Compound  Symmetry  Case  Method  Remark  Result  experimental value
Zr3SnO8  I-42m  -  DFT (PBE)  -  energy of mixing from SnO2 and ZrO2 in the P42/nmc structure -9.705 meV/atom  -
Nb2WMo2(0001) surface  R-3m  9.2 Å film  DFT (PBEsol)  -  mean distance to the nearest neighbour 2.619 Å; distance between the film's outermost nuclei 7.711 Å; shortest distance between two atoms 2.482 Å  -
W2Si3C5  P3m1  -  DFT (PBE)  -  formation energy 0.20 eV per atom  -
YGaAlN3  Cm  point defect Zr_Y (site 1 of 2), 16.7% Zr  DFT (PBE)  doubtful  net spin moment of the cell 0.327 μB; largest spin moment on one atom 0.116 μB  -
Pb2TiSnO6  Fm-3m  -  MS2  -  volume 12.7 Å³ per atom  -
zinc silicon nitride (ZnSiN2)  R3m  -  PET-OMAD-S (machine-learned potential)  -  elastic constant C44 75.60 GPa; Poisson's ratio (Hill average) 0.278; longitudinal speed of sound in a polycrystal 7.990 km/s; transverse speed of sound in a polycrystal 4.431 km/s; elastic Debye temperature 671.8 K  -
GaAl5P4Sb2  P1  point defect S_Sb (next to 4 Al), 1 in 4  vdW-DF-cx  doubtful: it includes the strain energy of another functional's geometry  substitution energy -1.26 eV  -
zinc selenide (ZnSe)  -  -  DFT (PBE)  -  volume 23.6 Å³ per atom  volume 22.55 Å³/atom (diffraction)
BaSrTiSnO6  F-43m  point defect K_Ba, 1 in 4  DFT (LDA)  -  lattice constant a 7.933 Å; mean distance from the doped site to its 12 nearest neighbours 2.831 Å; change in volume per atom -0.517 %  -
MgPb4SnS6  P2/m  (110) surface, 10.8 Å film  hybrid DFT (HSE06)  -  ionization energy 4.98 eV  -
niobium pentoxide (Nb2O5)  P21/m  sheet, 2 layers  optB88-vdW  -  cleavage energy 0.65 J/m²  -
Ba3SrTaNbO9  P3m1  -  MACE-MPA-0+D3(BJ) (machine-learned potential)  -  highest zone-centre vibration of the computed cell 814.3 cm⁻¹; energy of mixing from Ba3SrNb2O9 and Ba3SrTa2O9 in the P-3m1 structure -1.130 meV/atom  -